Computed values

Q: What does rigid-ion Morse (force field) give for MgNi2O3 (No. 164) (-1% biaxial strain in the (0001) plane)?
A: The frequency of the lowest Γ-point optical mode (negative values denote imaginary frequencies) is 152.9 cm-1.

Task: estimate the WC result for In2O (No. 224).
Answer: D(E) averaged from about 0.2 eV below to about 0.2 eV above EF 0.502 states/eV per atom

Task: estimate the r2SCAN+D3(BJ) result for Au (Fm-3m) (+0.8% uniaxial strain along [001]).
Answer: atomic volume 18 Å³/atom
When unstrained Au (Fm-3m) is measured, the volume is 16.88 Å³/atom (293 K, diffraction).

Q: What does MACE-MPA-0 (machine-learned potential) give for ordered Sc0.5Ga0.5N (No. 156) (on the lattice of InGaN2)?
A: The bulk modulus B0 is 87 GPa.

Task: estimate the DFT-PBEsol result for ordered NaCl0.5I0.5 (No. 166).
Answer: atomic volume 28 Å³/atom

Task: estimate the DFT (LDA) result for Mo3VS2Te6 (No. 25) (+1.5% biaxial strain in the (010) plane).
Answer: atomic volume 23 Å³/atom

Task: estimate the DFT-PBE result for Fe2MnNi5 (No. 47).
Answer: D(E) averaged from about 0.2 eV below to about 0.2 eV above EF 0.886 states/eV per atom, spin polarization ratio near the Fermi energy -54.97 % and maximum local spin moment 3.158 μB

Task: estimate the MACE-MPA-0+D3(BJ) (machine-learned potential) result for KAgBrI (No. 160) (at 1 GPa).
Answer: atomic volume 30 Å³/atom

Task: estimate the rSCAN result for ZrTa2 (I4/mmm) (+1.5% uniaxial strain along [001]).
Answer: calculated energy band gap 0.0 eV

Task: estimate the HSE06@PBE result for In2AlSb3 (I-4m2) (+1% biaxial strain in the (001) plane).
Answer: calculated energy band gap 0.7 eV

Task: estimate the PET-MAD-S 1.6 (machine-learned potential) result for CdTe (-3% uniaxial strain along [111]).
Answer: frequency of the lowest Γ-point optical mode (negative values denote imaginary frequencies) 137.0 cm-1

Task: estimate the DFT-PBE result for Ti2Ni2InP (No. 160).
Answer: calculated energy band gap 0.2 eV